Computed values

Q: What does r²SCAN give for MnN (P63mc) (+1% biaxial strain in the (0001) plane)?
A: The theoretical band gap is 0.0 eV.

Q: What does HSE06@PBE give for YGaAl2O6 (Cm)?
A: The theoretical band gap is 5.0 eV.

Task: estimate the HSEsol result for ordered GaP<sub>0.5</sub>As<sub>0.5</sub> (P2<sub>1</sub>3, no. 198).
Answer: theoretical band gap 0.3 eV
In experiments on GaP0.5As0.5 (alloy, F-43m), the band gap is 2.0 eV (300 K).

Q: What does rSCAN give for indium gallium aluminum antimonide (In<sub>2</sub>Ga<sub>3</sub>AlSb<sub>6</sub>) (P3m1, no. 156) (+1% biaxial strain in the (0001) plane)?
A: The theoretical band gap is 0.0 eV.

Task: estimate the PBE+D3(BJ) result for ordered In<sub>0.5</sub>Ga<sub>0.25</sub>Al<sub>0.25</sub>As (I-4, no. 82).
Answer: theoretical band gap 0.4 eV

Task: estimate the optB88-vdW result for rhenium molybdenum oxide (ReMoO<sub>6</sub>) (P42<sub>1</sub>2, no. 90) (-3% biaxial strain in the (100) plane).
Answer: theoretical band gap 0.0 eV

Task: estimate the GGA-PBEsol result for intermetallic TiMn<sub>2</sub> (P6<sub>3</sub>/mmc, no. 194) (-0.75% biaxial strain in the (0001) plane).
Answer: theoretical band gap 0.0 eV

Q: What does PBE+D3(BJ) give for intermetallic MgSn<sub>3</sub> (P6<sub>3</sub>/mmc, no. 194)?
A: The theoretical band gap is 0.0 eV.